formula & space group & case & theory & V/N [Å^3/atom] & expt. \\
\hline
LaFeO3 & Imma & +0.8% biaxial strain in the (001) plane & SevenNet-l3i5 (machine-learned potential) & 12.7 & unstrained LaFeO3 (Pnma): volume 12.10 Å³/atom (50 K, diffraction) \\
trigonal B$_3$InP$_4$ & P3m1 & - & r2SCAN+rVV10 & 14.8 & - \\